- ordered AgIn0.5Ga0.5O2 in C2/m, no. 12: MACE-MPA-0 (machine-learned potential) enthalpy of formation -1.26 eV atom⁻¹
- CdMnSeTe in P3m1, no. 156: DFT-PBEsol (remark: doubtful: it includes the strain energy of another functional's geometry) enthalpy of formation -0.22 eV atom⁻¹
- BeAg2SiC2 in P-6m2, no. 187: rev-vdW-DF2 enthalpy of formation 0.60 eV atom⁻¹
- gallium yttrium nitride GaY5N6 in P-6m2, no. 187: PW91 (remark: doubtful: it includes the strain energy of another functional's geometry) enthalpy of formation -1.36 eV atom⁻¹
- NbW3O8 in P2/m: DFT-PBEsol enthalpy of formation -2.16 eV atom⁻¹
- ordered W0.5Mo0.5Ge0.5Si1.5 in P4mm, no. 99: DFT-PBE (remark: doubtful: it includes the strain energy of another functional's geometry) enthalpy of formation -0.29 eV atom⁻¹
- Hf2ZrGeO8 in P-4m2, no. 115: DFT-PBEsol enthalpy of formation -3.01 eV atom⁻¹
- potassium scandium tin oxide KScSn2O6 in P4/mmm, no. 123: DFT (r2SCAN) (remark: doubtful: it includes the strain energy of another functional's geometry) enthalpy of formation -2.09 eV atom⁻¹
- CsBC7 in Amm2, no. 38: PET-OMAD-S (machine-learned potential) enthalpy of formation -0.12 eV atom⁻¹
- Li4GeSiP4 in Amm2: SevenNet-l3i5 (machine-learned potential) (remark: doubtful: it relaxed to a cell whose proportions differ from the given one's by over 8%) enthalpy of formation -0.17 eV atom⁻¹
- Pt-Fe compound Pt3Fe in P4/mmm, no. 123: DFT-PBE enthalpy of formation -0.21 eV atom⁻¹; vs experimental value: Pt3Fe (Pm-3m): formation enthalpy = -82.6 kJ/mol (give or take 0.024)
- manganese aluminum carbide Mn3AlC in Pm-3m, no. 221: DFT-PBE enthalpy of formation -0.24 eV atom⁻¹
- calcium strontium iridium oxide Ca2SrIrO6 in Fm-3m, no. 225: DFT-PBEsol enthalpy of formation -1.88 eV atom⁻¹
- MnZnCo4S8 in F-43m: DFT-PBE enthalpy of formation -0.50 eV atom⁻¹
- Hf5NbC3N3 in P3m1, no. 156: DFT (r2SCAN) (remark: doubtful: it includes the strain energy of another functional's geometry) enthalpy of formation -1.54 eV atom⁻¹
- calcium titanium manganese oxide Ca2TiMnO6 in P4/mmm, no. 123: DFT-PBE (remark: not the ground state; doubtful: it includes the strain energy of another functional's geometry) enthalpy of formation -2.65 eV atom⁻¹
- tantalum tungsten telluride TaWTe4 in P-6m2, no. 187: LAK (remark: doubtful: it includes the strain energy of another functional's geometry) enthalpy of formation -0.12 eV atom⁻¹
- scandium gallium aluminum nitride Sc3Ga2AlN6 in Cm, no. 8: DFT-PBE (remark: doubtful: it includes the strain energy of another functional's geometry) enthalpy of formation -1.28 eV atom⁻¹
- boron phosphate (BPO4) in C2, no. 5: DFT-PBEsol enthalpy of formation -2.16 eV atom⁻¹
- TeSe in C2: optB88-vdW (remark: doubtful: it includes the strain energy of another functional's geometry) enthalpy of formation 0.00 eV atom⁻¹
- ordered W0.75Mo0.25SeTe in Pm, no. 6: r²SCAN+rVV10 (remark: doubtful: it includes the strain energy of another functional's geometry) enthalpy of formation -0.37 eV atom⁻¹
- LAO (LaAlO3) in P6_3/mmc, no. 194: DFT (r2SCAN) enthalpy of formation -3.39 eV atom⁻¹; vs experimental value: La2Al2O6 (R-3c): formation enthalpy = -3588 kJ/mol (298 K)
- HfNi12Ga3 in P4/mmm: DFT-PBE enthalpy of formation -0.35 eV atom⁻¹
- Sc2CoSiAs4 in P-6m2, no. 187: DFT-PBEsol enthalpy of formation -0.07 eV atom⁻¹
- ordered Sc0.5Al0.25In0.25N in Imma, no. 74, Imma-ordered, unlike-pair fraction 62%: PET-MAD-S 1.6 (machine-learned potential) enthalpy of formation -1.36 eV atom⁻¹
- Na2GaBC2 in P-6m2, no. 187: SevenNet-0 (machine-learned potential) enthalpy of formation 0.50 eV atom⁻¹
- Na2LiTe3 in Cmcm: DFT (r2SCAN) (remark: doubtful: it includes the strain energy of another functional's geometry) enthalpy of formation -0.84 eV atom⁻¹
- Co3NiSi8 in Cmmm: DFT-PBEsol enthalpy of formation -0.58 eV atom⁻¹
- SnGeSiO6 in Cc, no. 9: RPBE (remark: doubtful: it includes the strain energy of another functional's geometry) enthalpy of formation -1.73 eV atom⁻¹
- scandium tin oxide Sc2Sn2O7 in Fd-3m, no. 227: DFT-PBEsol (remark: doubtful) enthalpy of formation -2.52 eV atom⁻¹
- iron nickel boride FeNiB2 in Imma, no. 74: DFT-PBEsol enthalpy of formation -0.39 eV atom⁻¹
- Si3GeO8 in C2: DFT-PBEsol enthalpy of formation -2.48 eV atom⁻¹